Computed values

formula	symmetry	method	average volume per atom [A^3/atom]	lab value
tetragonal Rb3PdH3	P4/mbm, #127	r2SCAN meta-GGA	24	-
CrB-type YGe	Cmcm	r2SCAN meta-GGA	23	-
tetradymite-type Hf2PTe2	R-3m, #166	r2SCAN meta-GGA	26	-
rhombohedral SiNF7	R3m, #160	r²SCAN+rVV10	16	-
orthorhombic lithium orthotitanate	Cmcm, #63	HSE06 hybrid DFT	10	-
orthorhombic Li4Ag2Ga	Pmma, #51	r²SCAN+rVV10	17	-
LuAgS2	R-3m	r2SCAN meta-GGA	21	-
hexagonal lithium osmate	P6_322, #182	r2SCAN meta-GGA	9	-
monoclinic Cr2SeBr3	Cc, #9	r²SCAN+rVV10	25	-
cubic CoBe3	Pm-3n, #223	r2SCAN meta-GGA	8	-
orthorhombic ScNiB	Pnma, #62	r2SCAN meta-GGA	12	-
triclinic KRa2Nb3O10	P1, #1	HSE06 hybrid DFT	15	-
hexagonal LaNb3O6	P-62m, #189	r2SCAN meta-GGA	14	-
Li3CuZn2In2	I-4m2	r2SCAN meta-GGA	16	-
trigonal Mg3As2Cl12	P3, #143	r²SCAN+rVV10	26	-
ScSI	Pmmn	r²SCAN+D3	30	-
rhombohedral tetraphosphorus triselenide	R3, #146	r²SCAN+rVV10	30	-
hexagonal antiperovskite cesium auride oxide	P6_3/mmc, #194	DFT (PBE)	41	volume 37.49 Å³/atom (diffraction)
monoclinic BaLa2S4	Pm, #6	r2SCAN meta-GGA	33	-
monoclinic KSbP2S6	P2_1, #4	r2SCAN meta-GGA	26	volume 24.63 Å³/atom (293 K, diffraction)
monoclinic V2MoO8	P2_1/m, #11	r²SCAN+rVV10	13	V2MoO8 (Cmm2): volume 13.18 Å³/atom (diffraction)
orthorhombic BaPbBeO4	Pnma, #62	r2SCAN meta-GGA	15	-
trigonal Zr2H	P-3m1, #164	r2SCAN meta-GGA	17	-
trigonal HfTi2O6	P312, #149	r²SCANh	11	-
rhombohedral PdGeI6	R-3, #148	rev-vdW-DF2	38	-
tetragonal Mn3Ru	I4/mmm, #139	r2SCAN meta-GGA	14	-
triclinic Y2Hf4O11	P-1, #2	DFT (PBE)	13	-
monoclinic CoMnO3(OH)	P2_1, #4	r²SCAN+U	8	-
monoclinic manganese(II) perrhenate	Cm, #8	r²SCAN+U	23	-
triclinic MgSn2F6	P-1, #2	r2SCAN meta-GGA	20	-
tetragonal RbMnP	P4/nmm, #129	DFT (PBE)	30	-
hexagonal YbAuAs	P-62m, #189	r2SCAN meta-GGA	21	-